Computed values

[LDA] AuTlBr₄ (space group C2/m), biaxial ε∥ = -0.75%, (010) plane (remark: doubtful: differences from other cells or methods may come from unequal k-meshes, smearings or other settings): minimum optical phonon frequency ω_min at the Γ point (imaginary modes negative) = 37.47 cm^-1
[PBEsol on HSE06 bands + SOC] B₂CSe (space group I4̄2d): 300 K electron mobility averaged over x, y and z = 564.8 cm²/Vs, basal-plane electron mobility at 300 K = 815.6 cm²/Vs, electron mobility μe in the c direction at 300 K = 63.16 cm²/Vs, μp at 300 K (isotropic average) = 902.8 cm²/Vs, basal-plane μp at 300 K = 889.3 cm²/Vs, c-axis μp at 300 K = 929.8 cm²/Vs
[PET-OMat-S (machine-learned potential)] RhPd₃Zn₄ (space group P4/mmm): elastic constant C44 = 83.09 GPa, VRH Poisson's ratio = 0.345, vL (polycrystal) = 4.624 km s⁻¹, polycrystalline transverse sound velocity = 2.247 km s⁻¹, elastic Debye temperature θD = 310.2 K
[MACE-MPA-0 (machine-learned potential)] antiperovskite Sr₃SnO (space group Pm3̄m), biaxial ε∥ = -1.2%, (001) plane: E_strain = 2.516 meV/atom, mean in-plane stress (negative in compression) = -1.253 GPa
[PET-OMAD-S (machine-learned potential)] TiSi₃O₈ (space group Pmmm): volume = 8.5 Å³ per atom
[r²SCAN] NbIrGe (space group P6̄m2): ΔEf = -0.59 eV atom⁻¹
[SCAN] CsAg (space group Pm-3m): calculated band gap = 0.00 eV
[HSE06+D3(BJ)] Sn3GeS2Se6 (space group P3m1), +1.6% biaxial strain in the (0001) plane: calculated Eg^dir = 1.219 eV, E_strain = 5.277 meV/atom, mean in-plane stress (negative in compression) = 2.247 GPa
[HSE] CsCl-type RhIn (space group Pm3̄m), biaxial ε∥ = -1.6%, (110) plane: volume = 16.1 Å³ per atom; vs lab value: unstrained RhIn (Pm-3m): volume = 16.32 Å³/atom (diffraction)
[LDA] RbCa₂TaO₅ (space group Immm): mean clamped-ion dielectric constant = 4.109, long-wavelength refractive index n∞ averaged over polarisation directions = 2.027
[rVV10] AsSeCl (space group C2/m): minimum optical phonon frequency ω_min at the Γ point (imaginary modes negative) = 62.05 cm^-1
[GLLB-SC] Ba₂PtSe (space group P4/mmm) (remark: doubtful): conduction-band effective mass = 0.38 m₀
[PET-OMAD-S (machine-learned potential)] Si₃As₄ (space group P4̄3m): volume = 21.1 Å³ per atom
[r²SCAN] HfZr3Pd2 (space group P4mm): resistivity ρ at 300 K = 21.8 μΩ cm
[r2SCAN+rVV10] Fe₃Ni₃Sb₂As (space group P6̄) (remark: not the ground state): net spin moment = 0.90 μ_B/atom
[DSH] SrO₂ (space group I4/mmm): calculated band gap = 6.80 eV